First-principles data

Formula & Space group & Case & Theory & Remark & VBM depth below vacuum [eV] & lab value \\
\hline
Ga6Te3Se2S & - & sheet & DFT-LDA & doubtful & 5.40 & - \\
NaCaLaI6 & P312, trigonal & (11-20)-oriented surface, slab thickness = 4.0 Å & DFT (PBE) & - & 6.04 & - \\
gamma-TaNO & - & (100)-oriented surface, slab thickness = 12.4 Å & DFT (PBEsol) & - & 6.92 & - \\
In2SeS & P63mc, hexagonal & 2D slab, thickness of 2 layers & rVV10 & doubtful & 6.19 & - \\
Hg2Mg3S4Se & R3m, rhombohedral & (11-20)-oriented surface, slab thickness = 6.2 Å & DFT (PBEsol) & - & 5.66 & - \\
WMoSe4 & C2/m, monoclinic & 2D slab, thickness 1 layer & DFT-LDA & - & 5.67 & - \\
Al4PN3 & - & sheet & DFT-LDA & - & 5.01 & - \\
sinoite (Si2N2O) & - & (110)-oriented surface, slab thickness = 18.8 Å & DFT (PBEsol) & - & 6.76 & - \\
Bi2Sb2SeTe5 & Pm, monoclinic & 2D slab, thickness of 2 layers & HSE06 hybrid DFT & doubtful & 5.14 & - \\
ZnHfO3 & R3c, rhombohedral & (11-20)-oriented surface, slab thickness = 10.6 Å & DFT (PBE) & - & 6.51 & - \\
WMoS3O & - & 2D slab & PBEsol+U & doubtful & 5.87 & - \\
orthorhombic GeSe & - & 2D slab, thickness of 3 layers & HSE06 hybrid DFT & - & 4.85 & GeSe (orthorhombic (GeS-type, Pnma)): ionisation energy 5.47 eV (photoemission) \\
WMoO4 & - & Ru substituting for Mo in a sheet, 1 in 6 & AM05 & - & 6.02 & - \\
MoPBr & - & 2D slab & DFT (PBE) & doubtful & 3.47 & - \\
ZnAsS & Pnma & (010) surface, 3.7 Å film & DFT (PBEsol) & - & 5.03 & - \\
Al3PAs2 & I-4m2 & (100) surface, 3.9 Å film & DFT-LDA & - & 5.88 & - \\
GaAl2As3 & I-4m2, tetragonal & (100)-oriented surface, slab thickness = 8.0 Å & r2SCAN+D3(BJ) & - & 5.53 & - \\
Ta2O5 & Cmmm, orthorhombic & (010)-oriented surface, slab thickness = 19.7 Å & PBE0@PBE & - & 7.24 & - \\
KSbO2 & C2/c & (001) surface, 6.9 Å film & DFT (PBEsol) & - & 4.48 & - \\
ferroelectric LiNbO3 & - & (11-20)-oriented surface, slab thickness = 10.3 Å & DFT (PBEsol) & - & 7.00 & - \\
CdI2-type MgBr2 & - & 2D slab, thickness of 4 layers & PBE+D3(BJ) & - & 7.27 & - \\
K2PdO2 & Immm, orthorhombic & (010)-oriented surface, slab thickness = 10.5 Å & r2SCAN meta-GGA & - & 1.99 & - \\
B3 AlSb & - & (110)-oriented surface, slab thickness = 4.4 Å & r2SCAN meta-GGA & - & 5.39 & ionisation energy 5.22 eV (single crystal, (110) face, 2e+17 carriers per cm³, 300 K, p-type, photoemission threshold) \\
W2S3Te & Pmn21 & sheet, 2 layers & r2SCAN+rVV10 & doubtful & 4.09 & - \\